DFT results

At the HSE06 level, Pd2PtAuZn (space group Cmcm, No. 63) shows a V/N of 15 Å3/atom. According to PBEsol, Cu2GeP2 (space group I-42d, No. 122) has a reflectivity at 589 nm of 50.49 %, an optical constant n at 589 nm of 5.179, an imaginary refractive index (589 nm) of 1.914, an optical constant n at 193 nm of 1.502 and an imaginary refractive index (193 nm) of 2.453. According to LDA, Pt4NiCd (space group P4/mmm, No. 123) has a density of states within about 0.2 eV of the Fermi energy of 1.014 states/eV per atom and a largest single-site spin moment (m_max) of 0.668 μ_B. Experimentally, Sr2CoB2O6 (C2/m) has a band gap of 3.5 eV (powder, UV-vis diffuse reflectance). At the HSE06 level, Sr2CoB2O6 (space group C2/m, No. 12) shows a calculated energy gap of 4.2 eV. At the HSE06 level, Nb4Al3 (space group P6/mmm, No. 191) shows a density of states within about 0.2 eV of the Fermi energy of 0.516 states/eV per atom. According to r²SCAN, Eu2Zn2GeSn (space group P-6m2) (remark: doubtful: it relaxed to a cell whose proportions differ from the given one's by over 8%) has an E_form of -0.6 eV/atom. At the PBEsol level, nickel trifluoride (NiF3) (space group Pm-3m, No. 221) shows a density of states within about 0.2 eV of the Fermi energy of 1.141 states/eV per atom, a mean carrier speed at the Fermi energy of 1.986 10⁵ m/s, a Hill shear modulus of 55.61 GPa, an isotropic Young's modulus in the Voigt–Reuss–Hill (VRH) scheme of 143.7 GPa, an elastic constant C11 of 275.0 GPa and an elastic constant C12 of 34.81 GPa. At the r²SCAN level, LiK2F6 (space group P-62m, No. 189) (remark: doubtful: a missing or small moment may come from starting with too little spin, or none) shows an E_form of -1.7 eV/atom.